Simulation summary

At the optB86b-vdW level, monoclinic Bi2 Mo3 O12 (P21/c) shows a formation energy of -1.9 eV/atom.

According to vdW-DF3-opt2, tetragonal U3Si has a cell parameter a of 5.969 Å and a unit-cell edge length c of 8.519 Å. As measured, it has a = 6.033, c = 8.69 Å (diffraction).

According to r2SCAN, rocksalt MgS (Fm-3m) has an ε_inf of 4.90. Experimentally, MgS (Fm-3m) has an electronic permittivity of 5.11 (rock-salt).

According to r2SCAN0, orthorhombic Cl4 Cs2 Cu1 (Pnma) has a cell parameter a of 9.812 Å, a unit cell dimension b of 7.605 Å and a unit-cell edge length c of 12.430 Å. In the lab, it shows a = 9.719, b = 7.658, c = 12.358 Å (diffraction, on the paper's own axes).

At the HSE06 level, rocksalt BaO (Fm-3m) (on the r2SCAN structure) shows a theoretical band-gap energy of 3.3 eV. Experiment gives it a band gap of 3.8 eV (cubic, 300 K).

At the PBE+D3 level, tetragonal As2 Ge1 Mn1 (I-42d) shows a spin magnetic moment of Mn of 3.60 μ_B.

According to rev-vdW-DF2, antifluorite K2O (Fm-3m) has a cell parameter a of 6.379 Å. Experimentally, it has a = 6.436 Å (anti-fluorite, 298 K).

According to SCAN, monoclinic Ba2 O11 Te2 V2 (P21/m) has an average volume per atom of 16 Å3/atom. Experiment gives Ba2 O11 Te2 V2 (P21/m) a volume of 16.18 Å³/atom (293 K, diffraction).

According to vdW-DF3-opt2, spinel MnCr2S4 (Fd-3m) has a spin magnetic moment of Mn of 3.77 μ_B and a spin magnetic moment of Cr of 2.50 μ_B. In the lab, it shows an ordered moment of 4.7 μB (powder, for Mn, 4.2 K, neutron diffraction) and an ordered moment of 3 μB (powder, for Cr, 4.2 K, neutron diffraction).

According to revPBE+D3, celestine (SrSO4) has a formation energy of -2.2 eV/atom. In experiments on SrSO4 (Pnma), the formation enthalpy is -345.3 kcal/mol (celestite, 298 K).

According to HSE06, monoclinic Ga2Se3 has a cell parameter a of 6.743 Å, a unit cell dimension b of 11.884 Å, a unit-cell edge length c of 6.703 Å and a unit-cell angle β of 108.60 deg. In the lab, it shows a = 6.66 Å (diffraction structure determination, on the paper's own axes).

According to r2SCAN+D3, rock-salt RbF (Fm-3m) has a static k value of 6. When it is measured, the static permittivity is 6.5 (NaCl structure, 300 K).

According to vdW-DF2, ErPdSb (F-43m) has an elastic stiffness constant C33 of 107 GPa, an elastic stiffness constant C44 of 37.0 GPa and an elastic stiffness constant C66 of 37.0 GPa.

According to r2SCAN+rVV10, antifluorite Rb2S (Fm-3m) has a cohesive energy per atom of 2.81 eV/atom. When it is measured, the cohesive energy is 191.1 kcal/mol (experimental atomization energy per formula unit).

At the PET-OMATPES (a learned potential that was trained on r2SCAN), at its own relaxed structure and not DFT's level, tetragonal Cu2 Sb1 (P4/nmm) shows an average volume per atom of 16 Å3/atom. As measured, it has a volume of 16.28 Å³/atom (diffraction).

At the r2SCAN level, L12 CrPt3 shows a formation energy of -0.3 eV/atom.